Calculated properties

[PET-MAD-S 1.6 (machine-learned potential)] B2AlP2As [No. 156]: volume per atom = 15 A^3/atom
[GGA-PBEsol] Cd7SnS4Se4 [Cmmm]: volume per atom = 21 A^3/atom
[MACE-MPA-0 (machine-learned potential)] Al2YLaO6 [No. 123]: volume per atom = 11 A^3/atom
[optB88-vdW] B2 RuV: volume per atom = 14 A^3/atom; vs measured: volume = 13.37 Å³/atom (diffraction)
[PET-OMat-S (machine-learned potential)] RuRe4 [I4/mmm], at 3 GPa: volume per atom = 15 A^3/atom
[GGA-PBEsol] Al2PAs [No. 115]: volume per atom = 22 A^3/atom
[GGA-PBEsol] Al2Ga3InN6 [No. 156], -0.75% biaxial strain in the (0001) plane: volume per atom = 12 A^3/atom
[GGA-PBE] TaSi3C2Ge2 [No. 6], +1.6% uniaxial strain along [100]: volume per atom = 15 A^3/atom